Simulation summary

PBE+D3(BJ) run on rhombohedral Al4C3 finished: volume = 11.5 Å³ per atom; vs measured: volume = 11.42 Å³/atom (diffraction)
PBEsol run on YAlN2 in R-3m finished: static dielectric constant = 34.2